Simulation summary

Task: estimate the r2SCAN with HSE06 band edges result for a Fe dopant on a Sc site (FeSc) in orthorhombic scandium aluminum nitride (ScAlN2) [Pmc2_1].
Answer: transition level above valence band (+3/+2) 0.08 eV

Task: estimate the DFT-r2SCAN result for trigonal Li2Mg6Au intermetallic [P-3m1].
Answer: field gradient Vzz (Au) 2.91 ×10²¹ V/m², field gradient's asymmetry (Au) 0.00, quadrupole coupling size (Au) 38.5 MHz and highest NQR line (Au) 19.2 MHz

Measurements on Na (Im-3m) find a shear modulus of 2.53 GPa, a Young's modulus of 3.9 GPa (polycrystal, 295 K, nanoindentation), a Poisson's ratio of 0.32 (bcc, polycrystal, derived from measured elastic moduli), a C11 of 7 GPa (bcc, single crystal, 298 K) and a C12 of 6.22 GPa (cubic, single crystal, 299 K).
Q: What does BEEF-vdW give for cubic Na [Im-3m]?
A: The isotropic shear modulus is 2.22 GPa, the isotropic Young's modulus is 6.06 GPa, the isotropic Poisson's ratio is 0.365, the elastic constant C11 is 8.0 GPa, the elastic constant C12 is 7.2 GPa and the elastic constant C13 is 7.2 GPa.

Task: estimate the r2SCAN + SOC result for trigonal HfTa3Mn8 intermetallic [P3m1].
Answer: orbital moments (spins along [1 0.50 −0.09], Hf) -0.015 μB and orbital moments (spins along [0.30 0.15 1], Hf) -0.033 μB

Q: What does DFT-r2SCAN give for tetragonal lithium osmium oxide (Li4OsO5) [I4/m]?
A: The quadrupole coupling size (Os) is 284 MHz and the highest NQR line (Os) is 142 MHz.

Task: estimate the r2SCAN + SOC result for monoclinic TlSbP2S6 [P2_1].
Answer: undoped Seebeck coefficient with scattering by density of states (900 K) -330 μV/K

Q: What does DFT-r2SCAN give for monoclinic SrMg3Au intermetallic [P2_1/m]?
A: The field gradient Vzz (Au) is -18.5 ×10²¹ V/m² and the field gradient's asymmetry (Au) is 0.81.

Q: What does r2SCAN + SOC give for orthorhombic lanthanum manganese carbide (La2MnC4) [Ibam]?
A: The orbital moments (spins along b, Mn) is 0.019 μB and the orbital moments (spins along c, Mn) is 0.021 μB.